According to SevenNet-l3i5 (machine-learned potential), BaCaF2Cl2 (space group R3m) has a bulk modulus of 33 GPa.

At the MACE-MPA-0 (machine-learned potential) level, ordered InSb0.75P0.25 (space group No. 215) (cell parameters taken from In4As3P) shows a bulk modulus of 84 GPa.

At the PBE+D3 level, ordered In0.5Al0.5Sb (space group No. 160) shows a bulk modulus of 46 GPa.

At the PW91 level, delta-TaN (space group Fm-3m) shows a bulk modulus of 332 GPa. Experiment gives TaN (P-6m2) a bulk modulus of 351 GPa (powder, in situ high-pressure X-ray diffraction).

At the PET-OMat-S (machine-learned potential) level, cubic perovskite CsCaF3 (space group Pm-3m) shows a bulk modulus of 47 GPa. Measurements on it find a bulk modulus of 50.9 GPa (from measured elastic constants).

At the PET-OMat-S (machine-learned potential) level, LuLaCrGa6 (space group No. 216) shows a bulk modulus of 78 GPa.

At the DFT-PBE level, Li2TaSbO6 (space group R-3) shows a bulk modulus of 150 GPa.

At the PET-OMat-S (machine-learned potential) level, Al4TeSeS2 (space group No. 6) shows a bulk modulus of 33 GPa.